Computed values

| Crystal | Symmetry | System | Functional | Remark | Total magnetic moment per atom [μ_B/atom] | expt. |
|---|---|---|---|---|---|---|
| cubic FeLaO₃ | - | under 2 GPa | PBE | - | 0.64 | FeLaO3 (orthorhombic perovskite, Pnma) at ambient pressure: saturation moment per atom 0.0088 μB (single crystal, in a saturating field, weak ferromagnetic moment of canted antiferromagnet) |
| Co₂Ta | Fd3̄m | - | PBE | - | 0.20 | - |
| ScCuAsCl | R3m | - | r2SCAN+D3(BJ) | - | 0.15 | - |
| MnCdSSe | Cm | -1.5% (001) biaxial strain | PBE | - | 1.25 | - |
| GaMn₃N | Pm3̄m | ferromagnetic configuration | r²SCAN | - | 1.57 | - |
| α-FeBiO₃ | - | +1.5% (0001) biaxial strain | PBEsol | - | 0.00 | FeBiO3 (perovskite): saturation moment per atom 0.01 μB (in a saturating field, 5 K, weak ferromagnetism of canted antiferromagnet, epitaxial film, SQUID magnetometry) |
| NiY₂Si₄O₁₂ | C2/m | - | r²SCAN | - | 0.10 | - |
| L11 PtCo | R-3m | - | PBEsol | not the ground state | 0.00 | PtCo (P4/mmm): net moment 1.2 μB/atom |
| ZnCoTe₂ | P4̄m2 | -1.5% (001) biaxial strain | BLYP | - | 0.00 | - |
| AlFeLa₂O₆ | C2/m | - | PBEsol | - | 0.50 | - |
| Ni₈BaP₄ | I4/m | - | PBE | - | 0.00 | - |
| MoVS4 | P-6m2 | at 2 GPa | r²SCAN | - | 0.16 | - |
| CoRu | Pm | +1.5% (001) biaxial strain | AM05 | - | 0.45 | - |
| CdCl2-type CoCl₂ | - | -1.5% (0001) biaxial strain | rev-vdW-DF2 | - | 1.00 | - |
| Ni₂Pd | Immm | +1.5% uniaxial deformation along [001] | rSCAN | - | 0.63 | - |
| AlZnMn₂ | P4/mmm | - | PBE | - | 1.25 | - |
| Ni₅PtFeMn | Pmmm | - | PBE | - | 1.21 | - |
| HgNi₄Fe₃ | Pmmm | +0.8% (001) biaxial strain | vdW-DF-cx | - | 1.29 | - |
| Mn2Fe3 | C2/m | - | PBEsol | - | 1.62 | - |
| Fe2CoNi | P-6m2 | - | r²SCAN | - | 1.91 | - |
| Cr₂Sr₃Ge₄O₁₄ | P1 | - | PBE+U | - | 0.26 | - |
| VTaSe₅ | I4mm | under 1.5 GPa | PBE | - | 0.07 | - |
| NaCoTi2O6 | P4mm | - | PBE+U | - | 0.20 | - |
| C15 Co₂Lu | - | - | PBE | - | 0.65 | - |
| Al₂YTiO₆ | P4/mmm | - | r2SCAN+rVV10 | - | 0.10 | - |
| α-MnTe | P63/mmc | -1.5% uniaxial strain along [0001] | r²SCAN | - | 0.00 | - |
| ZnMnO₃ | R32 | +3% (0001) biaxial strain | r²SCAN | - | 0.00 | - |
| Zn₄CuMn₃ | Cmmm | - | PBEsol | - | 1.05 | - |
| CoMgCaF₆ | P3̄1c | - | PBE+U | - | 0.33 | - |
| AlTiY₂O₆ | P4/mmm | - | HSEsol | - | 0.09 | - |
| MoVN₂ | P4/mmm | under 9 GPa | PBEsol | doubtful | 0.07 | - |
| VTi₃O₈ | P4̄m2 | +1.5% uniaxial deformation along [001] | PBE | - | 0.08 | - |